PBE predicts that monoclinic Be2B2O5 (#15) has a density ρ of 2.21 g/cm3, a signed distance to the hull of all other phases (positive above) of 19 meV/atom and a cohesive energy of 6.47 eV/atom.
r2SCANh gives hexagonal LiCdBO3 (#174) a net magnetization of 0.00 μB per atom.
r2SCAN gives hexagonal Th3Ni2PdIn3 (#189) (no spin) a formation enthalpy of -0.61 eV/atom.
Experiment gives LiYbF4 (I41/a) an ordered moment of 1.9 μB (for Yb, 0.05 K, neutron powder diffraction). r2SCAN+rVV10 gives tetragonal LiYbF4 (remark: the magnetic order is undecided) a largest local moment of 0.97 Bohr magnetons, a saturation magnetisation μ_0M_s of 0.17 T and a min(E_non-FM) − E_FM of 0.0 meV per magnetic atom.
PET-OMAD predicts that hexagonal TiVB4 (#191) has a (∂P/∂T)_V at 300 K (MLIP) of 4.88 MPa/K.
r2SCAN+rVV10 predicts that monoclinic Bi3O4Cl (#15) has a density ρ of 8.14 g/cm3, a signed distance to the hull of all other phases (positive above) of 11 meV/atom and a cohesive energy of 3.95 eV/atom.
HSE06 gives TlPt2Se3 (P-3m1) a calculated bandgap energy of 0.53 eV.
r2SCAN+U gives monoclinic MoSi2O5(AsO4) (#7) (remark: the magnetic order is undecided) a net magnetization of 0.00 μB per atom.
PBEsol+DMFT at 600 K with a fixed double counting predicts that tetragonal ThFe8Al4 (#139) (double counting: fixed, kelvin: 600) has a magnetic-ion contribution to the states at the poorer edge of the DMFT gap (0 if there is no gap or a wide band sets it) of 0.0 %.
HSEsol predicts that hexagonal KMgAs (#194) has a calculated bandgap energy of 1.43 eV.
r2SCAN gives rhombohedral La4Cu3MoO12 (#160) a formation enthalpy of -2.51 eV/atom.
r2SCAN+rVV10 predicts that tetragonal Cs3LuCl6 (#87) has a net magnetization of 0.00 μB per atom.
r2SCAN gives CsCl-type LaZn a net magnetization of 0.00 μB per atom.
r2SCAN+rVV10 predicts that orthorhombic TlOCl (#59) has a calculated minimum direct energy gap of 1.41 eV.
r2SCAN gives Cr2WN4 (Fd-3m) a largest local moment of 2.35 Bohr magnetons, a saturation magnetisation μ_0M_s of 0.00 T and a min(E_non-FM) − E_FM of -135 meV per magnetic atom.
HSE06 predicts that hexagonal Hf2N2Te (#194) has a calculated bandgap energy of 0.00 eV.
r2SCAN predicts that hexagonal FeNbMoO7 (#173) has a formation enthalpy of -2.22 eV/atom.
PBEsol against the same mixture gives rhombohedral LuAlO3 (#148) (compare: mixture) a ΔE vs. competing-phase mixture (PBEsol) of 28 meV/atom.
r2SCAN+rVV10 gives rhombohedral ScInTeSe (#160) a density ρ of 5.51 g/cm3, a signed distance to the hull of all other phases (positive above) of 73 meV/atom, a cohesive energy of 4.18 eV/atom and a DOS at the Fermi level of 0.03 per eV per atom.
r2SCAN+U+rVV10 gives tetragonal Li2CoI4 (#121) a net magnetization of 0.00 μB per atom.
As measured, MnMoO4 (C2/m) has a formation enthalpy of -284.8 kcal/mol (298 K, solution calorimetry). PBE+U predicts that tetragonal MnMoO4 (#88) has a formation enthalpy of -2.03 eV/atom.
r2SCAN+rVV10 gives Li2SnBr6 (R-3) an average volume per atom of 26.6 Å³/atom.
PBE predicts that rhombohedral Na3GdCl6 (#148) has a net magnetization of 0.70 μB per atom.
r2SCAN predicts that hexagonal ZrAuCd (#189) has a density ρ of 11.16 g/cm3, a cohesive energy of 3.82 eV/atom and a DOS at the Fermi level of 0.40 per eV per atom.
r2SCAN+rVV10 predicts that tetragonal KNiTe (#129) has a formation enthalpy of -0.46 eV/atom.
HSE06 gives Na2La2O2Br5 (C2/m) a calculated bandgap energy of 3.64 eV.
r2SCAN gives Sr2CuCrO3S (P4/nmm) a net magnetization of 0.00 μB per atom.
r2SCAN+rVV10 gives cubic Sr2Pb (#225) a net magnetization of 0.00 μB per atom.
r2SCAN+rVV10 gives rhombohedral Ta2CCl2 (#166) a formation enthalpy of -1.14 eV/atom.
r2SCAN gives tetragonal LiSr2CoN2 (#136) a calculated minimum direct energy gap of 0.63 eV.
PBE gives hexagonal YGe2 (#191) a net magnetization of 0.00 μB per atom.
r2SCAN predicts that tetragonal Li5AlO4 (#115) has a formation enthalpy of -2.35 eV/atom.